Simulation summary

As2 In5 N1 P2 (R3m), at 4 GPa | GFN1-xTB (tight binding) | atomic volume: 23.5 A^3/atom
Fr1 O4 Rb2 Ta1 (I-42m), on the lattice of FrK2TaO4 | GGA-PBEsol | calculated E_g: 3.59 eV
Mn7 Pd1 (Fm-3m) | MACE-MPA-0 (machine-learned potential) | B_0: 103 GPa
C1 Ge3 Si3 Zr1 (Amm2) | PET-OMAD-S (machine-learned potential) | lowest Γ-point phonon frequency excluding acoustic modes (imaginary reported as negative): -75.05 cm-1
B2 Ga1 P2 Sb1 (P3m1) | PET-OMat-S (machine-learned potential) | lowest Γ-point phonon frequency excluding acoustic modes (imaginary reported as negative): 83.09 cm-1
CaNb2O6 (C2/m), on the lattice of CaV2O6 | G0W0+BSE | binding energy E_b of the lowest-energy direct exciton: 1.630 eV | spectral position of the lowest-energy bright exciton: 5.159 eV | BSE refractive index at 589 nm: 1.931 [experiment: unstrained CaNb2O6 (Pbcn): refractive index 2.07 (along a, alpha index)]
Ag1 S2 Sc1 (R-3m) | HSE | calculated direct gap E_g,dir: 2.879 eV
Cd3 Hg2 Se2 Te3 (R3m) | Stillinger-Weber (force field) | shear modulus (VRH average): 20.37 GPa | VRH Young's modulus: 53.30 GPa | C11: 75.49 GPa | C12: 32.40 GPa | C13: 30.45 GPa | C33: 79.72 GPa
Cd1 Mg2 Se3 (Cc) | GGA-PBEsol | mean interatomic distance between cadmium and its 4 nearest neighbouring atoms: 2.634 angstrom
Cu3 Mg2 S4 Te1 (R3m), -1.5% uniaxial strain along [0001] | PET-OMat-S (machine-learned potential) | atomic volume: 21.2 A^3/atom
H4 S1 Se3 Sr2 (Cm) | rVV10 | atomic volume: 23.8 A^3/atom
Ge1 Ni2 Pd1 Si2 (P4mm) | GGA-PBEsol | formation energy per atom: -0.36 eV per atom